Calculated properties

1. Ca4RhAl3 (Pmm2): DFT-r2SCAN D_calc 2.669 g cm⁻³, mean nearest-neighbour distance 2.838 Å, lattice parameter a 4.331 Å, lattice parameter b 4.368 Å, lattice constant c 11.32 Å, average distance from the Al site to its 2 nearest neighbors 2.574 Å
2. CrV2WN4 (P3m1), P3m1 order with 9% unlike pairs: DFT-r2SCAN D_calc 9.168 g cm⁻³, mean nearest-neighbour distance 2.072 Å
3. Tm2O2Se (thulium oxyselenide) (P-3m1): DFT-PBEsol D_calc 9.092 g cm⁻³, mean nearest-neighbour distance 2.366 Å, lattice parameter a 3.736 Å, lattice constant c 6.783 Å, average distance from the Se site to its 6 nearest neighbors 2.944 Å; vs measured: a = 3.774 Å (single crystal, 100 K, single-crystal X-ray diffraction)
4. SrTiO3 (strontium titanate) (Amm2): DFT-PBEsol D_calc 5.154 g cm⁻³, mean nearest-neighbour distance 2.067 Å, lattice parameter a 3.890 Å, lattice parameter b 5.510 Å, lattice constant c 5.516 Å, average distance from the Sr site to its 12 nearest neighbors 2.755 Å; vs measured: SrTiO3 (cubic, Pm-3m): density 5.116 g/cm³ (single crystal, 293 K)
5. Mg3ZnSTe3 (R3m): DFT-PBEsol D_calc 3.953 g cm⁻³, mean nearest-neighbour distance 2.526 Å, lattice parameter a 8.737 Å, lattice constant c 10.54 Å, average distance from the Mg site to its 4 nearest neighbors 2.698 Å
6. La2Pt5Si2 (P4/mmm): DFT-PBEsol D_calc 13.32 g cm⁻³, mean nearest-neighbour distance 2.630 Å, lattice parameter a 4.285 Å, lattice constant c 8.890 Å, first-shell ⟨d⟩ at the La site 3.133 Å
7. Ta2Ag (Fmmm): DFT-r2SCAN D_calc 14.69 g cm⁻³, mean nearest-neighbour distance 2.806 Å, lattice parameter a 3.530 Å, lattice parameter b 4.362 Å, lattice constant c 13.80 Å, average distance from the Ag site to its 12 nearest neighbors 2.975 Å
8. B8N3As4Sb (P3m1): DFT-r2SCAN D_calc 4.998 g cm⁻³, mean nearest-neighbour distance 1.825 Å, lattice parameter a 3.173 Å, lattice constant c 20.95 Å
9. Rh (rhodium), (110)-plane biaxial strain: +1%: DFT-r2SCAN D_calc 12.28 g cm⁻³, mean nearest-neighbour distance 2.672 Å, minimum first-shell coordination distance d_min of Rh 2.672 Å, maximum first-shell bond length around rhodium 2.714 Å, ε_⊥ (normal to the (110) plane) -0.558 %; vs measured: unstrained Rh (fcc, Fm-3m): density 12.44 g/cm³ (293 K)
10. Mg2Fe10As3P (C2): DFT-PBEsol D_calc 7.086 g cm⁻³, mean nearest-neighbour distance 2.356 Å, lattice parameter a 7.435 Å, lattice parameter b 9.638 Å, lattice constant c 6.210 Å, conventional unit-cell parameter β 114.7 degrees
11. W2Ti2STe7 (P3m1): r2SCAN+rVV10 D_calc 7.478 g cm⁻³, mean nearest-neighbour distance 2.703 Å, lattice parameter a 3.581 Å, lattice constant c 27.77 Å, average distance from the Ti site to its 6 nearest neighbors 2.751 Å
12. V8Ge (I4/mmm): DFT-r2SCAN D_calc 6.618 g cm⁻³, mean nearest-neighbour distance 2.566 Å, lattice parameter a 8.850 Å, lattice constant c 3.076 Å, average distance from the V site to its 12 nearest neighbors 2.709 Å
13. Mo3Co2Cu3 (R32): DFT-r2SCAN (remark: doubtful: a missing or small moment may come from starting with too little spin, or none) D_calc 9.517 g cm⁻³, mean nearest-neighbour distance 2.458 Å, lattice parameter a 6.921 Å, lattice constant c 7.526 Å, average distance from the Co site to its 12 nearest neighbors 2.654 Å
14. BaPdF5 (Immm): DFT-r2SCAN D_calc 4.272 g cm⁻³, mean nearest-neighbour distance 2.066 Å, lattice parameter a 4.390 Å, lattice parameter b 6.715 Å
15. Pd4Cu3Ag2 (Immm): DFT-r2SCAN D_calc 10.65 g cm⁻³, mean nearest-neighbour distance 2.655 Å, lattice parameter a 3.677 Å, lattice parameter b 8.391 Å, lattice constant c 8.410 Å, average distance from the Cu site to its 12 nearest neighbors 2.727 Å
16. Y3Co2In3 (P-62m): DFT-PBEsol D_calc 7.174 g cm⁻³, mean nearest-neighbour distance 2.825 Å, average distance from the Co site to its 9 nearest neighbors 2.841 Å
17. Zn2Pd6B (Fm-3m): DFT-PBEsol D_calc 10.45 g cm⁻³, mean nearest-neighbour distance 2.202 Å, lattice parameter a 7.915 Å, average distance from the Zn site to its 12 nearest neighbors 2.799 Å
18. ScBiH2ClI3 (P3m1): HSE06+D3 D_calc 5.689 g cm⁻³, mean nearest-neighbour distance 2.619 Å, lattice parameter a 3.867 Å, lattice constant c 30.30 Å, average distance from the Bi site to its 3 nearest neighbors 2.233 Å
19. Sr3NiBi2O9 (P-3m1): DFT-r2SCAN D_calc 7.092 g cm⁻³, mean nearest-neighbour distance 2.173 Å, lattice parameter a 5.778 Å, lattice constant c 7.154 Å, average distance from the Bi site to its 6 nearest neighbors 2.116 Å
20. Ru9O10 (P-1): DFT-r2SCAN D_calc 8.478 g cm⁻³, mean nearest-neighbour distance 1.990 Å, lattice parameter a 5.331 Å, lattice parameter b 5.495 Å, lattice constant c 7.758 Å, average distance from the Ru site to its 6 nearest neighbors 2.221 Å
21. NiTe2 (nickel ditelluride) (Cmcm): r2SCAN+rVV10 D_calc 7.569 g cm⁻³, mean nearest-neighbour distance 2.533 Å, lattice parameter a 3.820 Å, lattice parameter b 13.09 Å, lattice constant c 5.510 Å, shortest Ni–X distance (X any atom) 2.524 Å; vs measured: NiTe2 (CdI2 type, P-3m1): density 7.73 g/cm³
22. BaSnZrTiO6 (P4mm): DFT-r2SCAN D_calc 5.816 g cm⁻³, mean nearest-neighbour distance 2.079 Å, lattice parameter a 3.981 Å, lattice constant c 8.846 Å, average distance from the Sn site to its 8 nearest neighbors 2.654 Å
23. CoNi3Ge2 (P4mm): DFT-r2SCAN D_calc 8.818 g cm⁻³, mean nearest-neighbour distance 2.311 Å, lattice parameter a 3.451 Å, lattice constant c 6.014 Å, average distance from the Co site to its 13 nearest neighbors 2.714 Å
24. ZrRh6Au2 (Immm): DFT-r2SCAN D_calc 13.35 g cm⁻³, mean nearest-neighbour distance 2.727 Å, lattice parameter a 3.890 Å, lattice parameter b 8.391 Å, lattice constant c 8.405 Å, average distance from the Zr site to its 12 nearest neighbors 2.768 Å